Calculated properties

formula	symmetry	system	functional	remark	result	experimental value
platinum dibismuthide (PtBi₂)	I4/mmm, no. 139	(100) slab, film thickness 8.5 Å	PBE	-	surface energy γ 0.5 J/m^2	-
HfSiC2	R3m	Y substituting for Hf, under +2.25% of biaxial strain in the (0001) plane (on the ordered crystal's own axes), 1 in 7	HSE06	-	calculated energy gap between occupied and unoccupied states 1.085 eV; maximum local spin moment 0.383 μ_B	-
CdMnSe₂	R3m, no. 160	-	MACE-MPA-0+D3(BJ) (machine-learned potential)	-	E_f -0.5 eV per atom	-
RuCoAl	Cmcm, no. 63	-	PBEsol	-	E_f -0.2 eV per atom	-
ordered W₀.₂₅Mo₀.₇₅STe	P3m1, no. 156	P(S) defect (site 3 of 4), on 1 of 16 sublattice sites	MACE-MPA-0 (machine-learned potential)	doubtful: it includes the strain energy of another functional's geometry	substitution energy 1.4 eV	-
delta-AuSn	P63/mmc	neutral Au vacancy, 32-atom cell, Sn-rich	PET-OMat-S (machine-learned potential)	-	formation energy E_f 0.4 eV	-
LuInTa₂O₈	P2, no. 3	Zr(Lu) defect, on 1 of 4 sublattice sites	r2SCAN	-	lattice parameter a 4.921 angstrom; length of lattice vector b 5.759 angstrom; lattice parameter c 5.194 angstrom; average distance from the dopant site to its 6 nearest neighbors 2.127 angstrom; atomic volume change ΔΩ/Ω0 -0.150 %	-
In2GaAsSb2	P3m1	Si substituting for Sb (next to 1 Ga and 3 In), 1 in 12	PBEsol	-	lattice parameter a 4.396 angstrom; lattice parameter c 21.50 angstrom; average distance from the dopant site to its 4 nearest neighbors 2.510 angstrom; atomic volume change ΔΩ/Ω0 -1.629 %	-
SiGe	P3m1	neutral Ge vacancy, 36-atom cell, Si-rich	LDA	doubtful	formation energy E_f 3.1 eV	-
ordered BaSi₁.₇₅Ge₀.₂₅	C2, no. 5	-	PET-OMat-S (machine-learned potential)	-	bulk modulus 46 GPa	-
NbW₂S₃Se₃	-	V(W)× defect (site 2 of 2) in a sheet, 27-atom simulation cell	GFN1-xTB (tight binding)	-	mean density of states in a window of roughly ±0.4 eV centred on EF 0.536 states/eV per atom	-
ordered HfSn₀.₅Si₀.₅O₄	I4̄m2, no. 119	-	PBE	doubtful: it includes the strain energy of another functional's geometry	mixing enthalpy with respect to I41/amd HfSiO₄ and I41/amd HfSnO₄ 30.30 meV/atom	-
lanthanum tritelluride (LaTe₃)	Cmcm, no. 63	sheet, 2L	PBE+D3(BJ)	-	WF 5.0 eV	LaTe3 (Cmcm): work function 4.7 eV (film, 20 nm, (010) face, Kelvin probe force microscopy immediately after exfoliation)
ReSTe	F4̄3m, no. 216	(001) slab, film thickness 15.0 Å	PBE	-	WF 4.5 eV	-
BaMg₂	-	(10-10) film, thickness ≈ 11 Å, In substituted for the outermost Mg	PBEsol	-	mean nearest-neighbour distance 3.305 angstrom; geometric thickness (center to center of the outermost atoms) 9.536 angstrom; distance from a substituted site to the nearest host atom in the film 3.045 angstrom	-
ordered GeSe₀.₅Te₀.₅	P2₁/m, no. 11	sheet, 2L	PBEsol	-	CBM depth below vacuum 3.5 eV	-
NiPd	R-3m	(11-20) surface, 6.7 Å film	PBE	-	WF 4.5 eV	-
ordered Zr₀.₅Ti₀.₅O₂	C2/m, no. 12	(001) slab, film thickness 13.0 Å	MACE-MPA-0+D3(BJ) (machine-learned potential)	-	surface energy γ 0.6 J/m^2	-
tetragonal scheelite BiVO4	I41/a	(001) surface, 8.7 Å film	PBEsol	-	ionisation energy 7.2 eV	-
CdCl2-type nickel(II) chloride	-	sheet, 2L	LDA	-	ionisation energy 6.4 eV	-
ordered In₀.₇₅Ga₀.₂₅Se₀.₇₅S₀.₂₅	P3m1, no. 156	Si(Ga) defect, on 1 of 4 sublattice sites	PBE+D3(BJ)	doubtful: the moment doesn't fit the electron count, so bands are partly filled on this k-mesh	net spin magnetic moment per cell 0.778 μ_B; maximum local spin moment 0.064 μ_B	-
SnGePCl	Pmn21	sheet, 2 layers	HSE06@PBE	-	ionisation energy 5.8 eV	-
B20 PtAl	P213	(001) surface, 7.4 Å film	LDA	-	mean density of states in a window of roughly ±0.2 eV centred on EF 0.325 states/eV per atom	-
Re₃Se₄Cl	P1̄, no. 2	sheet, 2L	SevenNet-l3i5+D3(BJ) (machine-learned potential)	-	cleavage energy Ecl 0.4 J/m^2	-
Ga₂AlNP₂	Cm, no. 8	(010) slab, film thickness 7.3 Å	rSCAN	-	ionisation energy 5.8 eV	-
antifluorite magnesium stannide	-	-	PBEsol	doubtful: it includes the strain energy of another functional's geometry	E_f -0.2 eV per atom	formation enthalpy -80.5 kJ/mol (CaF2 type (C1), 298 K)
ordered Sn₀.₂₅Si₀.₇₅C	P3m1, no. 156	(112̄0) slab, film thickness 6.4 Å	PBE	doubtful: it includes the strain energy of another functional's geometry	surface energy γ 2.1 J/m^2	-
cobalt disilicide (CoSi₂)	-	(111) film, thickness ≈ 12 Å, Cu substituted for the outermost Si	r2SCAN	doubtful	mean density of states in a window of roughly ±0.2 eV centred on EF 0.437 states/eV per atom	-
NbW₄	R3̄m, no. 166	(0001) slab, film thickness 4.6 Å	MACE-MPA-0 (machine-learned potential)	-	surface energy γ 3.7 J/m^2	-
W₂CSi	P6̄m2, no. 187	(112̄0) slab, film thickness 8.9 Å	PBE	doubtful: it includes the strain energy of another functional's geometry	surface energy γ 2.6 J/m^2	-
In₃Ga₃Sb₂As₄	Cm, no. 8	(010) slab, film thickness 12.8 Å	PBEsol0	-	calculated band gap Eg 1.7 eV	-
GeSi₃C₃Sn	R3m, no. 160	(112̄0) slab, film thickness 5.0 Å	PBE	-	WF 4.4 eV	-